## W2S3Se (P-3m1), P-3m1 order with 20% unlike pairs
PBE+D3(BJ) results
formation energy per atom: -0.84 eV per atom

## Ta₂WMo₃C₆ (tantalum tungsten molybdenum carbide) (Cm), +1.5% uniaxial strain along [001]
GGA-PBE results
mean atomic volume: 10.8 Å³ per atom

## Sc₂YN₃ (scandium yttrium nitride) (I4/mmm), +0.8% biaxial strain in the (001) plane
GGA-PBEsol results
mean atomic volume: 12.5 Å³ per atom

## La₂MnTiO₆ (lanthanum manganese titanium oxide) (P4/mmm)
GGA-PBEsol results
remark: doubtful
net magnetization: 0.27 μ_B/atom

## RbRu₂Ge₂ (rubidium ruthenium germanide) (Fddd), +2% biaxial strain in the (100) plane, other dimensions held
PET-MAD-S 1.6 (machine-learned potential) results
ΔE vs. the undeformed cell: 11.60 meV per atom
⟨σ_∥⟩ (tension positive): 4.108 GPa

## BaAlGe (P-6m2), +1.5% biaxial strain in the (0001) plane
PET-OMAD-S (machine-learned potential) results
mean atomic volume: 28.1 Å³ per atom

## rocksalt zirconium mononitride
GGA-PBEsol results
density of states within about 0.2 eV of the Fermi energy: 0.329 states/eV per atom
average v_F: 10.30 10⁵ m/s
shear modulus (VRH average): 159.6 GPa
Young's modulus (Voigt–Reuss–Hill average): 400.0 GPa
C12: 110.5 GPa
C44: 121.0 GPa
lab value: shear modulus 159 GPa (NaCl type), Young's modulus 500 GPa (cubic), C12 88 GPa (rock salt), C44 138 GPa (rock salt)

## Ga2AlN3 (P3m1), +3% biaxial strain in the (0001) plane
GGA-PBEsol results
mean atomic volume: 11.6 Å³ per atom

## C₇Sn (Cm)
GGA-PBEsol results
formation energy per atom: 0.71 eV per atom

## Ta-Cu-Al compound TaCuAl₂ (I4/mmm), on the lattice of TaTiAl2
GGA-PBE results
remark: without LO-TO splitting
highest Γ-point phonon frequency: 271 cm⁻¹

## B₃PSb₂ (P3m1), +1% biaxial strain in the (0001) plane
GGA-PBEsol results
a: 3.580 angstrom
c lattice constant: 8.675 angstrom
calculated density: 5.293 g/cm³
mean nearest-neighbour distance: 2.112 angstrom
minimum first-shell distance around B: 1.935 angstrom
longest B–X distance (X = first-shell neighbor): 2.283 angstrom

## Ni-Ag compound NiAg₃ (Pm3̄m)
AM05 results
average v_F: 5.040 10⁵ m/s

## ZnGeN₂ (zinc germanium nitride) (R3̄m)
GGA-PBEsol results
formation energy per atom: 0.07 eV per atom

## GaBP₂ (P6̄m2)
DFT-LDA results
formation energy per atom: 0.50 eV per atom

## beta-hafnium nitride chloride, +1.5% biaxial strain in the (0001) plane
PBE+D3(BJ) results
computed minimum direct band gap: 2.402 eV
lab value: unstrained HfNCl (R-3m): smallest direct gap 4.0 eV (powder, optical spectroscopy)

## BiAlO₃ (bismuth aluminum oxide) (R3m)
vdW-DF results
computed electronic band gap: 2.62 eV